First-principles data

PBEsol gives GaAl3N4 (P3m1) (+0.75% uniaxial strain along [0001]) a volume of 10.8 Å³ per atom.
LDA gives Li3PS4 (P-43m) a volume of 24.6 Å³ per atom.
r2SCAN+D3(BJ)-ATM gives CsAlBiH (P3m1) (remark: doubtful) a hole mass (harmonic mean over directions) of 0.142 m_e.
OFR2 predicts that ZrV3Ru4 (P4/mmm, tetragonal) (remark: doubtful: it includes the strain energy of another functional's geometry) has a formation energy of -0.29 eV per atom.
PET-MAD-S 1.6 (machine-learned potential) predicts that InGaAlBAs2N2 (P1) (remark: doubtful: the cell and its end members may not have kept one structure) has an energy of mixing from InGaAlBAs4 and InGaAlBN4 in the I-4 structure of 160.6 meV/atom.
PBEsol gives Ag2Cu3In (P-62m) a computed band gap of 0.00 eV.
RPA@r2SCAN predicts that YBiO2S (P3m1, trigonal) has a formation energy of -2.30 eV per atom.
r2SCAN gives BeCdSi2P4 (I-4, tetragonal) a volume of 18.9 Å³ per atom.
PET-OMAD-S (machine-learned potential) gives TiPtSi (P63mc, hexagonal) a bulk modulus of 168 GPa.
PBEsol predicts that ordered Zn0.75Hg0.25S (Cmmm, orthorhombic) has a density of states within about 0.2 eV of the Fermi level of 0.170 states/eV per atom.
PBEsol gives GaAlB2N4 (Pm, monoclinic) (remark: without LO-TO splitting) a highest zone-center phonon of 1010 cm⁻¹.
r2SCAN predicts that Ag2ZnGeS2Te2 (Fmm2) has a volume of 25.8 Å³ per atom.
rVV10 predicts that SnHfS2Se2 (P3m1, trigonal) has a computed smallest direct gap of 1.026 eV.
WC gives Rb4CdP2 (R-3m, rhombohedral) a computed band gap of 0.64 eV.
HSE06+D3(BJ) predicts that HfSnPtSe6 (Cm, monoclinic) has an electron effective mass of 0.65 electron masses.
r2SCAN+D3(BJ) predicts that Hg2SbPO4I2 (Pm) has an electron effective mass of 0.99 electron masses.
HSE06 predicts that SrBi2HfO6 (R3, rhombohedral) (pressure: 9 GPa) has a change in volume of -11.27 %.
LDA predicts that InBiO4 (Cmmm, orthorhombic) (under biaxial strain of +1.5% in the (001) plane) has an energy relative to the unstrained cell of 3.811 meV/atom and a mean in-plane stress, positive in tension of 3.353 GPa.
PET-OMat-S (machine-learned potential) gives RbAgH3 (I4/mmm, tetragonal) (remark: without LO-TO splitting) a highest zone-center phonon of 1542 cm⁻¹.
r2SCAN+rVV10 gives WNi2 (Immm, orthorhombic) a density of states within about 0.2 eV of the Fermi level of 0.562 states/eV per atom, a mean Fermi velocity of 4.375 10⁵ m/s, a Drude plasma energy (mean over directions) of 5.328 eV and a resistivity times mean free path, ρλ (mean over directions) of 9.137 10⁻¹⁶ Ω m².
PBEsol gives Pb3SnO6 (R-3, rhombohedral) (uniaxial strain ∥ [11-20]: -1%) (remark: without LO-TO splitting) a highest zone-center phonon of 641 cm⁻¹.
HSE06 gives TaAg2In (P2/m, monoclinic) a volume of 18.7 Å³ per atom.
PBEsol gives NbMo3 (Immm, orthorhombic) (pressure: 8 GPa) a lowest optical phonon at the zone centre (negative if imaginary) of 187.6 cm⁻¹.
r2SCAN gives Zn2Cd2SeTe3 (Amm2, orthorhombic) a lowest optical phonon at the zone centre (negative if imaginary) of 32.49 cm⁻¹.
optB88-vdW gives Ba4InGa5Si2 (Imm2, orthorhombic) a formation energy of -0.55 eV per atom.
PBEsol+DMFT gives Z phase (NbCrN) (uniaxial strain ∥ [001]: +1%) a largest lasting moment of a d shell in the paramagnet of 0.088 μB, a largest instantaneous moment of a d shell of 1.918 μB and a mass enhancement of the quasiparticles of 1.222.
SOGGA gives InGa4AlSb6 (P3m1, trigonal) (-4.5% [11-20] uniaxial strain, lateral dimensions fixed) (remark: without LO-TO splitting) a highest zone-center phonon of 337 cm⁻¹.
PBEsol gives Ti6Ga2C (P-62m, hexagonal) a bulk modulus of 151 GPa.
SevenNet-0 (machine-learned potential) gives Sr5TeS3Se (Cm, monoclinic) a volume of 30.6 Å³ per atom.
PBEsol+DMFT gives HfMn2Pt9 (P-3m1, trigonal) a largest lasting moment of a d shell in the paramagnet of 3.998 μB and a largest instantaneous moment of a d shell of 4.095 μB.
HSE06 gives YTi2N3 (I4/mmm, tetragonal) (in the YZr2N3 lattice) (remark: without LO-TO splitting) a highest zone-center phonon of 537 cm⁻¹.
PET-OMAD-S (machine-learned potential) predicts that Mo (Im-3m) (+1.6% biaxial strain in the (110) plane) has a volume of 15.6 Å³ per atom. Experimentally, unstrained Mo (Im-3m) has a volume of 15.57 Å³/atom (diffraction).